Benchmark for NbTe4 (P4/mcc)

### Lattice constant a
| source | value | notes |
|---|---|---|
| r2SCAN meta-GGA | 6.599 Å | calculated |
| DFT (PBEsol) | 6.487 Å | calculated |
| DFT (PBE) | 6.62 Å | calculated |
| expt. | 6.499 Å | subcell of superstructure |
| expt. | 6.502 Å | 295 K, powder XRD |

### Lattice constant c
| source | value | notes |
|---|---|---|
| DFT (PBE) | 6.93 Å | calculated |
| DFT (PBEsol) | 6.774 Å | calculated |
| r2SCAN meta-GGA | 6.939 Å | calculated |
| expt. | 6.837 Å | subcell of incommensurately modulated structure |
| expt. | 6.833 Å | X-ray diffraction |

### Volume
| source | value | notes |
|---|---|---|
| TM | 28.63 Å³/atom | calculated |
| r2SCAN meta-GGA | 30.22 Å³/atom | calculated |
| DFT-LDA | 27.66 Å³/atom | calculated |
| PET-OMAD-S (machine-learned potential) | 28.71 Å³/atom | calculated |
| r2SCAN+SOC | 30.34 Å³/atom | calculated |
| DFT (PBEsol) | 28.56 Å³/atom | calculated |
| SCAN | 29.75 Å³/atom | calculated |
| BEEF-vdW | 30.74 Å³/atom | calculated |
| optB86b-vdW | 29.31 Å³/atom | calculated |
| vdW-DF-cx | 29.08 Å³/atom | calculated |
| HISS+SOC | 29.23 Å³/atom | calculated |
| HSE06 hybrid DFT | 29.41 Å³/atom | calculated |
| DFT (PBE) | 30.38 Å³/atom | calculated |
| r2SCAN+rVV10 | 29.44 Å³/atom | calculated |
| expt. | 28.88 Å³/atom | diffraction |
| expt. | 27.67 Å³/atom | diffraction |

### Band gap
| source | value | notes |
|---|---|---|
| TM | 0.00 eV | calculated |
| HSE06 hybrid DFT | 0.00 eV | calculated |
| r2SCAN meta-GGA | 0.00 eV | calculated |
| N12 | 0.00 eV | calculated |
| LDA (VWN) | 0.00 eV | calculated |
| DFT (PBE) | 0.00 eV | calculated |
| PBEsol+DMFT | 0.00 eV | calculated |
| PBE0 | 0.00 eV | calculated |
| vdW-DF-cx | 0.00 eV | calculated |
| LAK | 0.00 eV | calculated |
| DFT (PBEsol) | 0.00 eV | calculated |
| DFT-LDA | 0.00 eV | calculated |
| revTPSS | 0.00 eV | calculated |
| optPBE-vdW | 0.00 eV | calculated |
| expt. | 0 eV | metallic, no gap |